Lu(OH)3 (P6322, No. 182) by r²SCAN+D4 → density 5.27 g/cm³
LaNBr (C2/m, No. 12) by r²SCAN+rVV10 → ΔHf -1.81 eV per atom
TiVO4 (Cmmm, No. 65) by DFT-r2SCAN → density 4.47 g/cm³, energy relative to competing phases 45 meV per atom, cohesive energy 6.39 eV per atom
monoclinic NaSbS2 (C2/c, No. 15) by DFT-PBE → volume per atom 24.8 A^3/atom [observed: NaSbS2 (P-1): volume 23.95 Å³/atom (diffraction)]
Hf4ZrTi (P-6m2, No. 187) by PET-OMat, harmonic (on a structure that the potential relaxed and DFT didn't) → frequency of the softest zone-centre optic mode with a machine-learning interatomic potential (negative when imaginary) 46 cm⁻¹, ML-potential frequency of the top Gamma-point phonon excluding the LO shift 211 cm⁻¹, lowest cell-doubling zone-boundary phonon frequency (MLIP, imaginary modes shown as negative) 25 cm⁻¹, wavenumber of the largest imaginary mode from a machine-learned force field (written as negative, 0 if absent) 0 cm⁻¹, maximum phonon frequency (machine-learning potential) 211 cm⁻¹, average vibrational frequency calculated with a machine-learned force field 113 cm⁻¹
La2PdPtGe6 (P4mm, No. 99) by anisotropic Eliashberg theory in PBEsol → Tc (aniso. Eliashberg) 0.0 K
BaMg4SnAs2 (R-3m) by vdW-DF-cx → volume per atom 26.3 A^3/atom
Ba3SiO5 (I4/mcm, No. 140), gap: G0W0, wavelength: 589, thickness: 500 by G0W0@r²SCAN → computed G0W0 band gap to which the spectrum is shifted 5.73 eV
NaTlBi2 (P4/mmm, No. 123) by r²SCAN+rVV10 → density 9.13 g/cm³, energy relative to competing phases 13 meV per atom, cohesive energy 2.34 eV per atom, D(EF) 0.39 per eV per atom
LiMn2Zn2P3 (P3m1, No. 156) by DFT-HSE06 → computed Eg 0.87 eV
MgBeH4 (C2221, No. 20) by DFT-HSE06 → computed Eg^dir 6.38 eV, density 0.97 g/cm³, energy relative to competing phases 25 meV per atom
Cs2TlInCl6 (Fm-3m, No. 225) by r²SCAN+rVV10 → density 4.00 g/cm³, energy relative to competing phases 19 meV per atom, cohesive energy 3.27 eV per atom
Ba2BC2N2(CN) (Cm, No. 8) by DFT-r2SCAN → ΔHf -0.47 eV per atom
KCu3Te3 (Fmmm) by r²SCAN+rVV10 → density 5.52 g/cm³, energy relative to competing phases 3 meV per atom, cohesive energy 3.35 eV per atom, D(EF) 0.31 per eV per atom
TaB4 (C2/m, No. 12) by DFT-r2SCAN → ΔHf -0.34 eV per atom
RbOsOF4 (P4/m) by DFT-r2SCAN → largest atomic magnetic moment 1.05 μ_B, Js 0.00 T, ferromagnetic stabilization energy relative to the lowest competing magnetic order -216 meV per magnetic atom